{"compound": "LiSm₃SnSe₃S₄", "space_group": "No. 173", "method": "r2SCAN", "ΔHf [eV/atom]": -1.76}
{"compound": "TlSe-type TlInS₂", "space_group": "No. 140", "lab value": "TlInS2 (P63/mmc): volume = 23.43 Å³/atom (diffraction)", "method": "r2SCAN", "V/N [Å3/atom]": 26.1}
{"compound": "W₁₂Si₂₃Bi₄As", "space_group": "No. 129", "method": "r²SCAN, with independent particles", "k (film, λ = 365 nm)": 2.37, "real part of the film's complex refractive index at 365 nm": 3.73}
{"compound": "W₄SiTe₈", "space_group": "No. 216", "system": "(100) surface plane", "method": "r²SCAN+rVV10", "workfunction [eV]": 4.40}
{"compound": "Sc₂Al₄WO₁₂", "space_group": "No. 148", "method": "r2SCAN", "ΔHf [eV/atom]": -3.20}
{"compound": "2H-WTe₂", "space_group": "No. 194", "system": "(0001) surface plane", "method": "r²SCAN+rVV10", "ionization energy [eV]": 4.89}
{"compound": "AuSi₂As₂P", "space_group": "No. 36", "method": "HSEsol", "calculated energy gap [eV]": 1.05}
{"compound": "CaRh₂Si₂", "space_group": "No. 139", "method": "PBEsol", "V/N [Å3/atom]": 16.3}
{"compound": "CsAlBi₄", "space_group": "No. 62", "method": "r²SCAN+rVV10", "V/N [Å3/atom]": 38.4}
{"compound": "BiB3O6", "space_group": "Pna21", "lab value": "BiB3O6 (C2): density = 4.8969 g/cm³ (single crystal)", "method": "r2SCAN", "crystal density [g/cm^3]": 6.22, "energy above the convex hull of competing phases [meV per atom]": 14, "cohesive energy per atom [eV/atom]": 6.08}
{"compound": "La₃Al", "space_group": "No. 221", "method": "r²SCAN+rVV10", "bulk modulus B [GPa]": 41}
{"compound": "(Se₄)(SO₃F)₂", "space_group": "No. 2", "method": "HSE06+D3", "calculated energy gap [eV]": 1.76}
{"compound": "TaWSi₄", "space_group": "No. 123", "method": "r2SCAN", "magnetic moment per atom [μ_B/atom]": 0.00}
{"compound": "Mg₃W₂Mo₃N₁₀", "space_group": "No. 63", "system": "(312) surface plane", "method": "r2SCAN", "workfunction [eV]": 5.03}
{"compound": "Ru2NbIn", "space_group": "Fm-3m", "system": "temperature: 300", "method": "r²SCAN+rVV10", "fractional four-phonon contribution to the inverse lifetime of heat-carrying phonons at 300 K from Boltzmann transport theory at the r2SCAN level [%]": 6.8, "mean free path above which phonons carry half of the heat at 300 K (Boltzmann transport, r²SCAN) [nm]": 35.6, "κL enhancement of the isotopically pure crystal over natural abundance at 300 K in r2SCAN with van der Waals interactions [%]": 13.4}
{"compound": "Fe₂VO₅", "space_group": "No. 15", "method": "r²SCAN+U", "ΔHf [eV/atom]": -1.96}